crystal & symmetry & case & method & remark & calculated band gap [eV] & observed \\
\hline
AuO$_2$Y & P6$_3$/mmc & - & hybrid DFT (HSE06) & - & 3.72 & - \\
Cd$_2$Hg$_2$Mg$_2$S$_4$SeTe & Cm & 1/1 superlattice & hybrid DFT (HSE06) & - & 1.64 & - \\
BiCd$_4$Cs$_4$P$_2$Sb & P4mm & 2/2 superlattice & hybrid DFT (HSE06) & doubtful: differences from other cells or methods may come from unequal k-meshes, smearings or other settings & 0.37 & - \\
I$_2$Pb$_3$Se$_2$ & C2/m & - & hybrid DFT (HSE06) & - & 1.82 & - \\
Ag$_2$Cd$_2$LaP$_4$Sc & P3m1 & 1/1 superlattice & PBEsol0 & - & 1.68 & - \\
Ir$_3$Ni$_2$Pt & P3m1 & - & vdW-DF-cx & - & 0.00 & - \\
CTi$_2$ & I4$_1$/amd & - & r2SCAN+rVV10 & - & 0.00 & - \\
BaFSbZn & P4/nmm & - & AM05 & - & 0.00 & - \\
AlFe$_2$GaHf$_2$Ir$_2$ & P$\bar{4}$m2 & 2/2 superlattice & hybrid DFT (HSE06) & - & 1.30 & - \\
YInO3 & P63/mmc & - & GW (G0W0@PBEsol) & - & 3.42 & YInO3 (P63cm): band gap 3.8 eV (powder, diffuse reflectance edge) \\
AlInSe2 & P4/mmm & 1 + 1 superlattice & DFT (r2SCAN) & - & 0.00 & - \\
GeNiPtSr & P2/m & 1/1 superlattice & TPSS & - & 0.00 & - \\
Y2Ag2SiGe & P-6m2 & 1 + 1 superlattice & DFT (r2SCAN) & - & 0.00 & - \\
Zr2PdPtCu2In2 & P-4m2 & 1 + 1 superlattice & DFT (PBEsol) & - & 0.00 & - \\
TaNbS & P21/m & 2 + 2 superlattice & r2SCAN+D3(BJ) & - & 0.00 & - \\
LiLuPdSi & F$\bar{4}$3m & - & DFT (r2SCAN) & - & 0.59 & - \\
TaNbN2 & Pmm2 & 1 + 1 superlattice & hybrid DFT (HSE06) & - & 0.00 & - \\
Ti2Al3Pt3 & R-3m & 2 + 2 superlattice & hybrid DFT (HSE06) & - & 0.00 & - \\
Al$_2$CIrNi$_4$Ru & P4/mmm & 2/2 superlattice & DFT (r2SCAN) & - & 0.00 & - \\
CuMnNaSeTe & P3m1 & 1/1 superlattice & PBEsol0 & - & 1.42 & - \\
CuPSr & P$\bar{6}$m2 & - & HSE12 & doubtful & 0.31 & - \\
ordered Ba$_2$Zn$_{0.5}$Cd$_{0.5}$ & P4/mmm & 1/1 superlattice & TASK & - & 0.00 & - \\
Ca$_4$CdPb$_2$ & R$\bar{3}$m & - & hybrid DFT (HSE06) & - & 0.00 & - \\
inverse Heusler CoFe$_2$Ga & - & - & PBEsol+DMFT & - & 0.00 & - \\